Simulation summary

CoAg in P-3m1
functional: PBEsol
near-Fermi-level density of states (DOS, window half-width ≈ 0.4 eV): 0.829 states/eV per atom
spin polarization around the Fermi energy: -58.12 %
largest local spin magnetic moment μ_spin: 1.704 Bohr magnetons

D022 Pd3In, Mg_In defect, 1 of 8 replaced
functional: r2SCAN
substitution energy E_sub: 0.15 eV

Y5S6 in C2/m, (010) facet, 17.3 Å thick film
functional: PBEsol
computed band gap E_g: 0.00 eV

HfPd4Zn5 in P4/mmm
functional: PET-MAD-S 1.6 (machine-learned potential)
bulk modulus B_0: 129 GPa

LaTeSe2O in P4/nmm
functional: SevenNet-0 (machine-learned potential)
remark: without LO-TO splitting
highest Γ-point phonon frequency: 411 1/cm

SrAu2Zn2 in I4/mmm
functional: optB86b-vdW
near-Fermi-level density of states (DOS, window half-width ≈ 0.2 eV): 0.415 states/eV per atom

Zn2SnSiAs4 in I-42m
functional: optPBE-vdW
remark: doubtful: it includes the strain energy of another functional's geometry
formation energy per atom: -0.16 eV/atom

K2NiPbN6O12 in Fm-3, neutral N vacancy, 44-atom cell, from the pure elements
functional: r2SCAN+rVV10
E_form: 1.37 eV

IrPtGe4 in I41/amd
functional: PBEsol
near-Fermi-level density of states (DOS, window half-width ≈ 0.4 eV): 0.281 states/eV per atom
VRH shear modulus G: 24.41 GPa
polycrystalline Young's modulus (Hill): 69.39 GPa
C11: 172.1 GPa
C12: 132.4 GPa
C13: 134.9 GPa

Sc4Pd2AuIn in R-3m, Ni_Pd defect, 1 of 8 replaced
functional: PBEsol
substitution energy E_sub: 0.97 eV

Cd3ZnS2Se2 in Amm2, (010) surface, 5.3 Å film
functional: r2SCAN
EA: 3.64 eV

IrMnO4 in I41md, neutral O_i defect, simulation box of 24 atoms
functional: HLE17
remark: doubtful: the cells may be in different spin or electronic states, so their differences needn't come from the stated change
total spin magnetic moment of the cell: 0.007 Bohr magnetons
largest local spin magnetic moment μ_spin: 3.092 Bohr magnetons

HfZrN2 in C2/m, (010) facet, 4.7 Å thick film
functional: PBEsol
surface energy γ: 2.82 J/m2

CaPd2Sn in Pmmn
functional: LDA
near-Fermi-level density of states (DOS, window half-width ≈ 0.2 eV): 0.438 states/eV per atom

NaScBi2O6 in R3, Te_Bi defect (site 1 of 2), Te doping level: 7.14%
functional: HSE06
computed width of the largest electronic gap close to E_F: 1.607 eV
computed energy gap between occupied and unoccupied states: 0.000 eV

NbPdGe in P-62m, neutral Ge vacancy (next to 6 Nb and 3 Pd), 27-atom cell, from the pure elements
functional: HSE06
remark: doubtful: it includes the strain energy of another functional's geometry
E_form: 3.13 eV

LN-type zinc metastannate, Sc_Zn defect, 1 of 8 replaced
functional: HSE06
computed width of the largest electronic gap close to E_F: 2.835 eV
computed energy gap between occupied and unoccupied states: 0.000 eV
experiment: undoped ZnSnO3 (R3c): band gap 3.4 eV

Mo3ReS6Se2 in Imm2, Ta_Mo defect (next to 6 S), 1 of 6 replaced
functional: LDA
remark: doubtful: it includes the strain energy of another functional's geometry
substitution energy E_sub: -1.91 eV

CdHgZn2Se4 in Pm, neutral V_Se defect (next to 2 Cd, 1 Hg and 1 Zn), 32-site supercell, all Δμ = 0 relative to the elemental phases
functional: r2SCAN
E_form: 1.59 eV

Hf6AlAs2 in P-62m
functional: SevenNet-l3i5 (machine-learned potential)
atomic volume: 19.8 Å³ per atom

CsScMnBr6 in P312
functional: HSE06
computed width of the largest electronic gap close to E_F: 4.073 eV
computed energy gap between occupied and unoccupied states: 4.073 eV
largest local spin magnetic moment μ_spin: 4.670 Bohr magnetons

Hf2SnSe6 in P-31m, sheet, 2 layers
functional: HSE06+D3
avg. NN distance r_NN: 2.674 Å
thickness between the outermost atoms: 9.577 Å
average layer-to-layer distance: 6.445 Å

PbSbO2I in Cmcm
functional: r2SCAN
computed band gap E_g: 2.10 eV
experiment: PbSbO2I (alloy, I4/mmm): band gap 2.48 eV (UV/Vis diffuse reflectance)

Pd5Bi2 in P-1, neutral V_Pd defect (site 2 of 4), simulation box of 28 atoms
functional: PBEsol
near-Fermi-level density of states (DOS, window half-width ≈ 0.4 eV): 0.498 states/eV per atom

TaAu5 in P-62m, (10-10) facet, 4.3 Å thick film
functional: r2SCAN
surface energy γ: 1.39 J/m2

cubic calcium metasilicate perovskite in Pm-3m, vanadium-for-silicon substitution, 1 of 8 replaced
functional: PBEsol
total spin magnetic moment of the cell: 0.999 Bohr magnetons
largest local spin magnetic moment μ_spin: 0.918 Bohr magnetons

Cs3AuGe4 in Pmmn, (100) facet, 7.1 Å thick film
functional: PBEsol
surface energy γ: 0.24 J/m2

CuO (cupric oxide) in P42/mmc, Ge_O defect, Ge doping level: 12.5%
functional: HISS
near-Fermi-level density of states (DOS, window half-width ≈ 0.4 eV): 0.332 states/eV per atom

SrY2F8 in C2/m
functional: HSE06
length of lattice vector a: 6.911 Å
lattice parameter b: 10.27 Å
c-axis length: 4.221 Å
crystal density: 4.722 g/cm^3
avg. NN distance r_NN: 2.284 Å
β (conventional cell): 101.4 degrees

MoW2Al3O12 in C2/m
functional: PBEsol
atomic volume: 10.0 Å³ per atom

MnNi3Ga2 in P-3m1, (10-10) facet, 10.5 Å thick film
functional: vdW-DF2
net spin moment: 0.62 μB/atom

Hf2ZrSiC4 in P3m1, (11-20) facet, 8.7 Å thick film
functional: r2SCAN
EA: 2.53 eV